α-Hf, at 4 GPa by DFT (PBEsol) => change in volume -3.286 %
trigonal Cu-Al compound Cu2Al3 (P-3m1), +1% biaxial strain in the (0001) plane by PET-MAD-S 1.6 (machine-learned potential) => volume 15 Å³/atom
hexagonal Nb2CSi (P-6m2) by DFT (PBEsol) => elastic constant C13 124.3 GPa, elastic constant C33 450.6 GPa, elastic constant C44 135.8 GPa, Drude plasma energy (mean over directions) 3.293 eV, Drude plasma energy (in the basal plane) 3.606 eV, Drude plasma energy (along c) 2.557 eV
LiBGeO4 (I-4), +0.8% biaxial strain in the (001) plane by r²SCAN+rVV10 => mean electron effective mass 0.58 m_e
CuWAl6 (P4/mmm) by DFT (PBEsol) => lowest optical phonon at the zone centre (negative if imaginary) 47.93 cm⁻¹
tetragonal zirconium tantalum carbide ZrTaC2 (P4/mmm) by DFT (PBEsol) => lattice constant a 3.216 Å, lattice constant c 4.534 Å, density 10.49 g/cm³, mean distance to the nearest neighbour 2.267 Å
rhombohedral yttrium boride Y2B (R-3m), on the lattice of Y2C by DFT (PBEsol) => resistivity times mean free path, ρλ (in the basal plane) 9.245 10⁻¹⁶ Ω m², resistivity times mean free path, ρλ (along c) 16.79 10⁻¹⁶ Ω m²
rock-salt HfC (Fm-3m) by r2SCAN meta-GGA => phonon-limited resistivity at 300 K 13 μΩ cm; vs observed: resistivity = 40 μΩ cm (cubic, 293 K)
tetragonal cadmium indium gallium telluride CdInGaTe4 (I-4) by DFT (PBEsol) => density 5.867 g/cm³, mean distance to the nearest neighbour 2.688 Å, lattice constant a 6.124 Å, lattice constant c 12.18 Å, mean distance from In to its 4 nearest neighbours 2.816 Å, mean distance from Ga to its 4 nearest neighbours 2.636 Å
tetragonal scandium copper silicide ScCu2Si2 (I4/mmm) by PET-OMAD-S (machine-learned potential) => formation energy -0.6 eV/atom
hexagonal tantalum niobium boride TaNbB2 (P-6m2) by PET-MAD-S 1.6 (machine-learned potential) => elastic constant C44 120.2 GPa, Poisson's ratio (Hill average) 0.266, longitudinal speed of sound in a polycrystal 6.022 km/s, transverse speed of sound in a polycrystal 3.401 km/s, elastic Debye temperature 460.0 K
L12 PtCu3 by DFT (PBEsol) => bulk modulus 197 GPa
Mg2Si (Fm-3m) by DFT (PBEsol) => shear modulus (Hill average) 46.90 GPa, Young's modulus (Hill average) 110.1 GPa, elastic constant C11 119.5 GPa, elastic constant C12 24.75 GPa, elastic constant C44 46.56 GPa, Poisson's ratio (Hill average) 0.174; vs observed: shear modulus = 47.6 GPa (single crystal, isotropic average of measured single-crystal elastic constants), Young's modulus = 120 GPa (antifluorite), C11 = 121 GPa, C12 = 22 GPa (300 K), C44 = 46.4 GPa (sound velocities), Poisson's ratio = 0.18
L12 NbRh3 by BLYP (remark: doubtful: it includes the strain energy of another functional's geometry) => formation energy -0.4 eV/atom
tetragonal In4P3As (I-42m) by PET-OMAD-S (machine-learned potential) => bulk modulus 62 GPa
2H-LiNbS2 (P6_3/mmc), -1% uniaxial strain along [0001] by DFT-LDA => theoretical smallest direct gap 1.538 eV
fluorite-type CoSi2, -0.75% uniaxial strain along [001] by r2SCAN meta-GGA => density of states within about 0.2 eV of the Fermi level 0.321 states/eV per atom, mean Fermi velocity 7.874 10⁵ m/s, Drude plasma energy (mean over directions) 6.552 eV, Drude plasma energy (in the basal plane) 6.572 eV, Drude plasma energy (along c) 6.510 eV, resistivity times mean free path, ρλ (mean over directions) 9.323 10⁻¹⁶ Ω m²; vs observed: unstrained CoSi2 (Fm-3m): plasma energy = 5.8 eV (optical)
tetragonal potassium palladium bromide K2PdBr4 (P4/mmm) by PET-MAD-S 1.6 (machine-learned potential) => volume 34 Å³/atom; vs observed: volume = 33.79 Å³/atom (diffraction)
rock-salt SrS (Fm-3m), +1% uniaxial strain along [001] by GW (G₀W₀@PBE) => theoretical smallest direct gap 4.407 eV; vs observed: unstrained SrS (NaCl structure, Fm-3m): smallest direct gap = 4.83 eV (2 K, at X)
cubic CdTe, -3% uniaxial strain along [111], other dimensions held by DFT (PBEsol) => mean distance to the nearest neighbour 2.777 Å, shortest distance from Te to its first shell of neighbours 2.777 Å, longest distance from Te to its first shell of neighbours 2.787 Å
rock-salt NaF (Fm-3m) by PET-OMAD-S (machine-learned potential) => bulk modulus 46 GPa; vs observed: bulk modulus = 48.5 GPa
rutile GeO2 (P42/mnm), at 4 GPa by DFT (PBEsol) => elastic constant C13 181.6 GPa, elastic constant C33 557.0 GPa, elastic constant C44 148.8 GPa, Poisson's ratio (Hill average) 0.270, longitudinal speed of sound in a polycrystal 8.345 km/s, transverse speed of sound in a polycrystal 4.684 km/s; vs observed: GeO2 (P42/mnm) at ambient pressure: C13 = 187.4 GPa (single crystal, ultrasonics), C33 = 599.4 GPa (single crystal, ultrasonics); GeO2 (rutile structure, P42/mnm) at ambient pressure: C44 = 161.5 GPa (298 K); GeO2 (rutile, P42/mnm) at ambient pressure: Poisson's ratio = 0.256 (293 K, Hill average of single-crystal elastic constants, ultrasonic pulse), longitudinal speed of sound = 8.56 km/s (293 K, Hill average of single-crystal elastic constants, ultrasonic pulse), transverse speed of sound = 4.85 km/s (polycrystal)
alpha-quartz SiO2 (P3121) by DFT (PBEsol) (remark: doubtful) => mean lattice thermal conductivity at 300 K 5.047 W/(m K), lattice thermal conductivity across the c axis at 300 K 4.014 W/(m K), lattice thermal conductivity along the c axis at 300 K 7.113 W/(m K), mean lattice thermal conductivity at 300 K with a single isotope of each element 5.057 W/(m K); vs observed: thermal conductivity = 7.6 W/(m K) (low-quartz, 298 K, average over crystal directions), thermal conductivity = 6.8 W/(m K) (α-quartz, single crystal, in the basal plane, 273 K), thermal conductivity = 13 W/(m K) (quartz, single crystal, along c, 298 K)
SrAlSiH (P3m1), -2.25% biaxial strain in the (0001) plane by DFT (PBE) => theoretical smallest direct gap 1.511 eV